Simulation summary

When Zn<sub>3</sub>CdSe<sub>4</sub> in P-43m is calculated with evGW0, the theoretical band-gap energy is 2.52 eV. Experimentally, Zn3CdSe4 (alloy, F-43m) has a band gap of 2.46 eV (film, 15 K, photoluminescence).

We ran HSE on TiSi31 in I-43m and found that its theoretical band-gap energy is 1.17 eV.

We ran HSE on Zn<sub>16</sub>TeS<sub>15</sub> in I-43m and found that its theoretical band-gap energy is 3.07 eV.

We ran r2SCAN+rVV10 on AlYCl in P-3m1 and found that its theoretical band-gap energy is 0.00 eV.

We ran HSE on SrGaSiH in P3m1 and found that its theoretical band-gap energy is 0.92 eV.

When diamond cubic Si in Fd-3m is calculated with HSE, the theoretical band-gap energy is 1.14 eV. Measurements on it find a band gap of 1.12 eV (298 K, undoped).

We ran r²SCAN on Au<sub>3</sub>Sc<sub>2</sub> in I4/mmm and found that its theoretical band-gap energy is 0.00 eV.

When Ga<sub>27</sub>As<sub>26</sub>N in F-43m is calculated with HSE, the theoretical band-gap energy is 0.57 eV.

We ran r2SCAN+rVV10 on LaSiBr in P-3m1 and found that its theoretical band-gap energy is 0.00 eV.

When β-Ga<sub>2</sub>O<sub>3</sub> is calculated with an optimally tuned hybrid with spin-orbit coupling, the theoretical band-gap energy is 5.12 eV. As measured, Ga2O3 (C2/m) has a band gap of 4.9 eV (bulk).

When D022 Ni<sub>3</sub>Ta is calculated with r2SCAN+rVV10, the theoretical band-gap energy is 0.00 eV.

We ran GW (G0W0@r2SCAN) on Ta<sub>3</sub>YO<sub>9</sub> in P2<sub>1</sub>/m and found that its theoretical band-gap energy is 5.22 eV.